Crystal  Symmetry  Case  Method  Remark  Result  measured
InAgP2O6  C2  -  PBE+D3(BJ)  doubtful  orientationally averaged effective hole mass (harmonic average) 3.323 m0  -
orthorhombic Mg$_6$CdZnSe$_8$  Cmmm  (100) plane strained biaxially by +1%, remaining dimensions unchanged  HSE06@PBE  -  theoretical bandgap 1.04 eV  -
calcite-type manganese(II) carbonate  -  (0001) in-plane biaxial strain of -2%  PBE  -  lattice strain Δd/d$_0$ of the (0001) planes 2.317 %  -
tetragonal Fe$_2$CoNi  P4/mmm  lattice fixed to that of Fe$_2$CoPd  PET-OMat-S (machine-learned potential)  without LO-TO splitting  ω$_{max}$(Γ) 228 cm-1  -
monoclinic PdPtNi$_2$O$_4$  C2/m  (100) in-plane biaxial strain of +2.4%  PBEsol  -  density of states within about 0.2 eV of the Fermi energy 0.686 states/eV per atom  -
orthorhombic HgBe$_3$S$_2$Se$_2$  Pmm2  -  LDA  doubtful: it includes the strain energy of another functional's geometry  formation energy from the elements -0.75 eV/atom  -
trigonal SnSiC$_2$  P3m1  P3m1 site ordering, fraction of unlike pairs = 38%  PBE  -  electron effective mass 0.38 m0  -
monoclinic HfTi$_3$O$_8$  C2/m  uniaxial ε_[001] = +1.5%, ε$_⊥$ = 0  GFN1-xTB (tight binding)  doubtful  electron effective mass 1.35 m0  -
trigonal SnSi$_2$Ge$_3$  P3m1  -  PET-OMat-S (machine-learned potential)  -  lowest optical-branch frequency at the BZ center (negative for an imaginary mode) 33.20 cm-1  -
brownmillerite Sr$_2$In$_2$O$_5$  -  ε_[100] = -0.8%, uniaxial  r²SCAN  -  longest Sr–neighbour distance in the first coordination sphere 2.810 angstrom; mean lateral strain ε$_{lat}$ 0.267 %  -
Hg3Li  P63/mmc  -  LDA  doubtful: it relaxed to a cell whose proportions differ from the given one's by over 8%  formation energy from the elements -0.37 eV/atom  formation enthalpy -112.1 kJ/mol (291 K, thermochemical data quoted from Bichowsky and Rossini)
α-cesium lead triiodide  -  at 2 gigapascals  PET-MAD-S 1.6+D3(BJ) (machine-learned potential)  without LO-TO splitting  ω$_{max}$(Γ) 122 cm-1  -
HfZrCl8  P2  +1% biaxial strain in the (001) plane  PBE0@PBE  -  theoretical bandgap 6.00 eV  -
B3 aluminum arsenide  -  ε_[001] = -1.2%, uniaxial  PBE+D3(BJ)  -  electron effective mass 0.43 m0  unstrained AlAs (zincblende, F-43m): electron mass 0.35 m_e (X minimum)
Ba4InNbO8  C2/m  -  PBE  -  formation energy from the elements -2.59 eV/atom  -
zinc-blende manganese mononitride  -  (110) in-plane biaxial strain of +1%  PBEsol  without LO-TO splitting  ω$_{max}$(Γ) 542 cm-1  -
trigonal GeSi$_5$C$_6$  P3m1  -  PBE  -  formation energy from the elements -0.15 eV/atom  -
cubic scandium mononitride  F-43m  lattice fixed to that of InN  optB86b-vdW  -  G$_{Hill}$ 47.21 GPa; isotropic Young's modulus in the Voigt–Reuss–Hill (VRH) scheme 122.3 GPa; elastic tensor component C$_{11}$ 138.0 GPa; elastic tensor component C$_{12}$ 80.85 GPa; elastic tensor component C$_{44}$ 66.06 GPa  -
rhombohedral MgZnGe$_2$O$_6$  R3  ε_[11-20] = -1.2%, uniaxial  mBJ  -  orientationally averaged effective hole mass (harmonic average) 2.268 m0  -
K2AuP  Cmcm  -  PBE+D3(BJ)  -  formation energy from the elements -0.51 eV/atom  -
RuS2  Pnnm  -  PBE  -  mean atomic volume 15.7 Å³/atom  RuS2 (Pa-3): volume 14.72 Å³/atom (diffraction)
trigonal SbBN$_2$  P3m1  -  vdW-DF  -  mean atomic volume 11.9 Å³/atom  -
alpha-silicon nitride  P31c  (0001) in-plane biaxial strain of -1%  GFN1-xTB (tight binding)  -  energy relative to the unstrained structure 2.527 meV/atom; half-trace of the in-plane stress tensor (compression negative) -3.535 GPa  -
hexagonal BiMn$_3$O$_6$  P6$_3$mc  -  r²SCAN  -  maximum spin magnetic moment on a single atom 3.760 Bohr magnetons  -